DFT results

GeSnO$_{2}$Br$_{2}$ (space group P4mm) by rev-vdW-DF2 → volume 18.5 Å³ per atom
TiCr2 (space group Fd-3m), at 4 GPa by DFT (PBEsol) → volume 12.7 Å³ per atom [measured: TiCr2 (P63/mmc) at ambient pressure: volume = 14.05 Å³/atom (diffraction)]